Computed values

orthorhombic In2TeMoO8 (space group Cmmm), (010) slab, 10.4 Å thick layer by mBEEF (remark: doubtful: the cell's symmetry or starting geometry may have kept it from a lower structure) => computed band gap 0.00 eV
rhombohedral V3ZrC4 (space group R-3m), (11-20) slab, 4.5 Å thick layer by HSE12s => computed band gap 0.00 eV
monoclinic Ga2SSe2 (space group Cm) by TASK => computed band gap 2.64 eV
Zr2B (space group C2/m) by optB88-vdW => computed band gap 0.00 eV
SnAgNi2, (100) surface slab, ~9 Å thick ({0001} of the parent hexagonal lattice), outermost Sn replaced by Bi by hybrid DFT (HSE06) => computed band gap 0.00 eV
cubic GaScMg (space group F-43m) by hybrid DFT (HSE06) => computed band gap 0.26 eV
rhombohedral SnSr4O6 (space group R-3c) by hybrid DFT (HSE06) => computed band gap 4.65 eV
Ir8Rh (space group I4/mmm), (100) surface, 16.2 Å film by hybrid DFT (HSE06) => computed band gap 0.00 eV
trigonal SiBiTe3 (space group P-31m) by rev-vdW-DF2 => computed band gap 0.56 eV; vs observed: SiBiTe3 (R-3): band gap 0.25 eV (infrared absorption edge)
tetragonal rubidium silver bismuth chloride (Rb2AgBiCl6) (space group I4/m), (100) slab, 14.6 Å thick layer by DFT (PBEsol) => computed band gap 1.90 eV
GdVO3 (space group Pnma), (001) surface, 7.9 Å film by hybrid DFT (HSE06) (remark: not the ground state; doubtful) => computed band gap 2.12 eV
tetragonal PtLaAs (space group I4_1md), (110) slab, 5.9 Å thick layer by DFT (PBEsol) => computed band gap 0.25 eV
CuMoO4 (space group Cmcm), (110) surface, 14.4 Å film by hybrid DFT (HSE06) => computed band gap 1.94 eV
AuBa2P, (110) surface slab, thickness ≈ 8 Å, indices referred to the ordered cell by DFT-LDA => computed band gap 0.16 eV
Bi2In3Ba2, (100) surface slab, film thickness ~12 Å, plane indexed on the ordered lattice, Pb replacing the outermost Bi atoms by hybrid DFT (HSE06) => computed band gap 0.00 eV
Heusler SnCo2Ti (space group Fm-3m), (110) slab, 4.2 Å thick layer by DFT-LDA => computed band gap 0.00 eV
orthorhombic scandium niobate (ScNbO4) (space group Cmmm) by AM05 => computed band gap 1.99 eV; vs observed: ScNbO4 (monoclinic wolframite-type, P2/c): band gap 4.8 eV (powder, UV-vis diffuse reflectance)
orthorhombic GaBiO3 (space group Pcca), (001) slab, 14.9 Å thick layer by hybrid DFT (HSE06) => computed band gap 3.01 eV
tetragonal Pt2PuSi2 (space group P4/nmm), (100) slab, 6.3 Å thick layer by DFT (r2SCAN) (remark: not the ground state) => computed band gap 0.00 eV
Au5Ag6Zn (space group Immm) by BEEF-vdW => computed band gap 0.00 eV
rhombohedral Bi2Se2Te (space group R3m), freestanding sheet, 1L nanosheet by HSE06+D3 => computed band gap 1.41 eV; vs observed: bulk Bi2Se2Te (alloy, R-3m): band gap 0.25 eV (ARPES at 10-80 K)
tetragonal Cu2Ti3 (space group I4/mmm), (110) slab, 8.7 Å thick layer by BEEF-vdW => computed band gap 0.00 eV
rhombohedral AlZnAsS (space group R3m), (11-20) slab, 9.8 Å thick layer by HISS => computed band gap 2.64 eV
trigonal AgYSe2 (space group P-3m1), (11-20) slab, 12.1 Å thick layer by HISS => computed band gap 2.72 eV